First-principles data

## Au2ZnSiSe2Te2 [C2]
AM05 results
remark: doubtful
hole mass (harmonic mean over directions): 0.930 m_e

## TaTiAu8 [Cmmm, no. 65]
hybrid DFT (HSE06) results
formation energy: -0.10 eV per atom

## Au4SnSiS6 [Cm]
SevenNet-0+D3(BJ) (machine-learned potential) results
volume: 22.3 Å³ per atom

## InGaAs2 [Cm], on the lattice of InGaSb2
DFT (r2SCAN) results
mean distance to the nearest neighbour: 2.694 Å
mean distance from the As site to its 4 nearest neighbours: 2.750 Å

## Sr2CaInN3 [P4/mmm, no. 123]
BEEF-vdW results
remark: without LO-TO splitting
highest zone-center phonon: 607 cm⁻¹

## HfTaWMo [Pm, no. 6]
TM results
density of states within about 0.2 eV of the Fermi level: 0.976 states/eV per atom
mean Fermi velocity: 4.220 10⁵ m/s

## CuAl3As2Se2 [P-4m2, no. 115]
DFT (r2SCAN) results
bulk modulus: 74 GPa

## Mg3Zn2O5 [R-3m, no. 166], (0001)-plane biaxial strain: -0.8%
rigid-ion Morse (force field) results
volume: 9.2 Å³ per atom

## TaNbCu3Al3 [P4mm]
BEEF-vdW results
volume: 15.1 Å³ per atom

## Cu10CoNi [I4/mmm, no. 139], lattice fixed to that of Ir10CoNi
PET-OMat-S (machine-learned potential) results
lowest optical phonon at the zone centre (negative if imaginary): 62.23 cm⁻¹

## Sr6ZrO8 [Fm-3m]
DFT (PBEsol) results
electron effective mass: 0.65 electron masses

## Hf3Si2 [P4/mbm, no. 127], (001)-plane biaxial strain: +1%
DFT (PBEsol) results
remark: without LO-TO splitting
highest zone-center phonon: 405 cm⁻¹

## ScW5 [P2/m, no. 10]
GAM results
volume: 16.4 Å³ per atom

## lithium metathiogermanate [Imm2, no. 44]
BLYP results
bulk modulus: 32 GPa

## T′-lanthanum cuprate
hybrid DFT (HSE06) results
volume: 14.3 Å³ per atom
expt.: La2CuO4 (Cmce): volume = 13.58 Å³/atom (diffraction)

## SrPdCl4 [I4/mcm, no. 140]
hybrid DFT (HSE06) results
highest zone-centre vibration of the computed cell: 313.1 cm⁻¹

## TiNiGe [F-43m, no. 216], lattice fixed to that of TiNiSn
DFT (PBEsol) results
largest spin moment on one atom: 0.000 μB

## RbKCa2P2 [P4mm, no. 99]
PET-OMat-S (machine-learned potential) results
volume: 32.6 Å³ per atom

## TaIrSi [F-43m, no. 216]
BLYP results
lowest optical phonon at the zone centre (negative if imaginary): 181.4 cm⁻¹

## Yb6NbO12 [R-3, no. 148], lattice fixed to that of Y6NbO12
optB88-vdW results
density of states within about 0.4 eV of the Fermi level: 0.632 states/eV per atom

## Mg4ZnS5 [I-4m2, no. 119]
SCAN+rVV10 results
hole mass (harmonic mean over directions): 0.819 m_e

## MoPtNi2 [Pmm2]
DFT (r2SCAN) results
remark: doubtful: the k-mesh, or the interpolation on it, may be too coarse
phonon-limited resistivity at 300 K: 16.4 μΩ cm

## Nb2Co2GaSb [I-42d]
DFT (LDA) results
theoretical band gap: 0.73 eV

## BaCaTiSnO6 [F-43m, no. 216]
HISS results
volume: 12.5 Å³ per atom

## Hg3Zn5S5Se3 [P3m1, no. 156], (0001)-plane biaxial strain: +2.4%
DFT (r2SCAN) results
strain normal to the (0001) plane: -1.651 %

## La2PtAl3 [R-3m, no. 166], under 2 GPa pressure
r2SCAN+SOC results
theoretical band gap: 0.00 eV

## HfTiC [Pmn2_1, no. 31]
DFT (PBEsol) results
lowest optical phonon at the zone centre (negative if imaginary): 57.36 cm⁻¹
electron-phonon coupling constant λ: 0.370
electrons' mean free path at 300 K: 4.665 nm

## Au2TeS3 [Cc]
PET-OMAD-S (machine-learned potential) results
volume: 22.6 Å³ per atom

## Ta2BeCo3 [R-3m, no. 166]
DFT (PBEsol) results
volume: 11.9 Å³ per atom

## BaPtGa [P63/mmc]
MS2 results
remark: doubtful
density of states within about 0.2 eV of the Fermi level: 0.664 states/eV per atom

## Li4AuI2Cl [P2/m]
MACE-MPA-0+D3(BJ) (machine-learned potential) results
volume: 21.5 Å³ per atom

## LiCaN [P4_2/mmc, no. 131]
hybrid DFT (HSE06) results
theoretical band gap: 2.05 eV